Q: What does PBE+D3(BJ) give for a sheet of SnO in Pmn21 (3 layers)?
A: The average nearest-neighbour interatomic distance is 2.153 Å, the thickness t measured between outermost atomic centres is 14.21 Å and the mean interlayer spacing ⟨d⟩ is 5.759 Å.

Task: estimate the PBE result for the (11-20) face of Sn4C3Ge in R3m, #160 (7.5 Å thick film).
Answer: average nearest-neighbour interatomic distance 2.227 Å, film thickness t from the outermost nuclear positions 7.443 Å and minimum interatomic distance 2.126 Å

Task: estimate the HSE06 result for the (110) surface of chalcopyrite CuGaSe2 in I-42d (9.9 Å film).
Answer: valence band maximum below the vacuum level 5.87 eV

Q: What does PBE give for a (0001) slab of ordered In0.25Al0.75 (thickness ≈ 8 Å, Ag substituted for the outermost In) (remark: doubtful)?
A: The electronic DOS in a window of about ±0.2 eV centered on the Fermi energy is 0.545 states/eV per atom.

Q: What does r2SCAN give for a (11-20) film of CaSi2 (about 8 Å thick, with Sr for the outermost Ca)?
A: The electronic DOS in a window of about ±0.2 eV centered on the Fermi energy is 0.322 states/eV per atom.

Q: What does r2SCAN give for NbMoCN in P3m1, #156?
A: The electronic DOS in a window of about ±0.4 eV centered on the Fermi energy is 0.311 states/eV per atom.

Q: What does BLYP give for LaLuTa2O8 in P2?
A: The E_f is -3.52 eV atom⁻¹.

Q: What does r2SCAN give for the (100) face of Ti3CN2 in C2/m, #12 (4.5 Å thick film)?
A: The γ_surf is 3.67 J/m2.

Q: What does PBEsol give for a neutral Vac_C center (next to 4 Hf and 2 Ti) in ordered Hf1.5Ti1.5CN2 in Cm, #8 (36-atom host supercell)?
A: The electronic DOS in a window of about ±0.4 eV centered on the Fermi energy is 0.329 states/eV per atom.

Task: estimate the r2SCAN result for a neutral Vac_Ge center (site 3 of 11) in PbGe11 in P3m1, #156 (48-atom host supercell).
Answer: average outward movement of the atoms coordinating the defect site -0.611 Å and maximum host-atom displacement 2.361 Å

Task: estimate the PBEsol result for ScAlMgO4 in R3m, #160 (remark: doubtful).
Answer: hole effective mass mh* harmonically averaged over directions 2.017 m₀

Task: estimate the PBE+D3(BJ) result for Cd2ZnTe3 in P3m1, #156 (remark: doubtful: it includes the strain energy of another functional's geometry).
Answer: E_f -0.34 eV atom⁻¹

Task: estimate the PBE result for a Fe_Zn center (next to 3 S and 1 Se) in ordered ZnS0.5Se0.5 in P3m1, #156 (+3% biaxial strain in the (0001) plane, 1/18 doping).
Answer: a-axis lattice constant 4.067 Å, c-axis lattice parameter 6.371 Å, average distance from the dopant site to its 4 nearest neighbors 2.430 Å and per-atom volume change ΔV/V0 -0.164 %

Q: What does PBEsol give for the (010) face of TiMo3N2 in Imm2, #44 (6.3 Å thick film)?
A: The electronic DOS in a window of about ±0.2 eV centered on the Fermi energy is 0.662 states/eV per atom.

Task: estimate the rVV10 result for a two-dimensional crystal of ordered Sn0.5Ge0.5F2 in P21, #4 (2 ML).
Answer: average nearest-neighbour interatomic distance 2.018 Å, thickness t measured between outermost atomic centres 14.74 Å and mean interlayer spacing ⟨d⟩ 7.901 Å

Q: What does PBEsol give for the (11-20) surface of ZnSiSb2 in R3m (10.7 Å film)?
A: The γ_surf is 0.52 J/m2.

Task: estimate the PET-OMAD-S (machine-learned potential) result for ordered In0.75Ga0.25P0.25Sb0.75 in Pmm2, #25.
Answer: arithmetic mean of the Voigt and Reuss shear moduli 22.34 GPa, E_Hill 57.96 GPa, highest phonon frequency at q = 0 for the cell used in the calculation 301.2 cm^-1, Voigt-Reuss-Hill Poisson ratio ν_VRH 0.297, hardness (Vickers, empirical estimate) 3.373 GPa and longitudinal sound speed in the polycrystalline material 3.749 km s⁻¹

Task: estimate the PET-OMAD-S (machine-learned potential) result for the (11-20) face of WC-type NbN in P-6m2, #187 (5.9 Å thick film).
Answer: γ_surf 2.78 J/m2

Task: estimate the HSE06@PBE result for the (0001) surface of alpha-quartz SiO2 in P3221 (9.1 Å film).
Answer: computed minimum direct band gap 5.702 eV
In experiments on bulk SiO2 (P42/mnm), the optical gap is 8.75 eV (single crystal, 290 K, optical absorption threshold).

Task: estimate the SevenNet-l3i5 (machine-learned potential) result for MgRuN2 in R3m, #160.
Answer: lowest zone-centre optic mode frequency (negative when imaginary) 115.5 cm^-1

Task: estimate the GFN1-xTB (tight binding) result for TaW3S4Se4 in P3m1.
Answer: electronic DOS in a window of about ±0.4 eV centered on the Fermi energy 0.269 states/eV per atom

Q: What does HSE06 give for γ-SnF2 in P41212?
A: The computed minimum direct band gap is 4.870 eV.

Task: estimate the PBE result for GeSi2N4 in Pm, #6.
Answer: computed largest spacing between adjacent energy levels near the Fermi level 3.394 eV and computed energy separation between the highest filled and lowest empty states 3.394 eV

Task: estimate the HSE06@PBE result for the (001) face of α-PbF2 in Pnma, #62 (11.5 Å thick film).
Answer: computed minimum direct band gap 5.864 eV
Measurements on bulk PbF2 (cubic, Fm-3m) find a band gap of 5.0 eV.